1. ordered LiZn0.5Cd0.5As (P-4m2, #115): r2SCAN theoretical band gap 0.79 eV
2. moissanite-6H (CSi), input structure in space group P63mc: PBE+D3(BJ) theoretical band gap 2.09 eV [expt.: band gap = 3.03 eV (6H)]
3. tetragonal PtS, ε = +3% along [001], all other strain components zero: PBEsol theoretical band gap 0.26 eV [expt.: PtS (tetragonal, B17, P42/mmc): band gap = 0.64 eV (polycrystal, thermal gap, p-type)]
4. Ba3MgS4 (Pm-3m): PBE0@PBE theoretical band gap 2.29 eV
5. AlCu2Ru (F-43m, #216), constrained to the NiCu2Al lattice: AM05 theoretical band gap 0.00 eV
6. rutile-type O2Si: PBE theoretical band gap 5.12 eV [expt.: optical gap = 8.75 eV (single crystal, 290 K, optical absorption threshold)]
7. BaGe2 (P-3m1, #164): LDA theoretical band gap 0.00 eV [expt.: BaGe2 (orthorhombic, Pnma): band gap = 1.0 eV]
8. AlPt2Ta (P4/mmm, #123): r2SCAN theoretical band gap 0.00 eV
9. Lu3Ni4Sb4Y (P-43m, #215): PBE0 theoretical band gap 1.14 eV
10. fluorite-type PtSn2: WC theoretical band gap 0.00 eV
11. Ge, pressure: 1 GPa: GFN1-xTB (tight binding) theoretical band gap 0.00 eV
12. NaPSn (P63mc, #186): GW (G0W0 from PBE) theoretical band gap 1.09 eV [expt.: optical gap = 0.95 eV (from a Tauc plot for an indirect gap, at an unstated temperature, by diffuse reflectance)]
13. Be (P63/mmc), +1.5% biaxial strain in the (10-10) plane, other dimensions held: r2SCAN theoretical band gap 0.00 eV [expt.: unstrained Be (P63/mmc): band gap = 0 eV (a metal, no gap)]
14. Ca2AsI (R-3m): HSE06@PBE theoretical band gap 2.24 eV
15. AlCV2 MAX phase (P63/mmc, #194), pressure: 9 GPa: LDA theoretical band gap 0.00 eV [expt.: AlCV2 (MAX phase, P63/mmc) at ambient pressure: band gap = 0 eV (a metal, no gap)]
16. MgO, shear strain of +4.5% between the [110] and [001] directions: PBE+D4 theoretical band gap 4.11 eV [expt.: unstrained MgO (rock-salt, Fm-3m): band gap = 8.0 eV (approximate value)]